First-principles data

Q: What does AM05 give for ilmenite-type NaNbO<sub>3</sub> (R-3)?
A: The volume per atom is 13.0 Å³ per atom.
In the lab, it shows a volume of 12.83 Å³/atom (diffraction).

Task: estimate the AM05 result for Na2AgCl3 (I4/mmm).
Answer: volume per atom 22.2 Å³ per atom

Task: estimate the vdW-DF result for VPd (Pmma).
Answer: volume per atom 14.8 Å³ per atom

Task: estimate the HSE result for AuInSTe (Cc) (remark: doubtful: two programs disagree under PBEsol).
Answer: volume per atom 30.7 Å³ per atom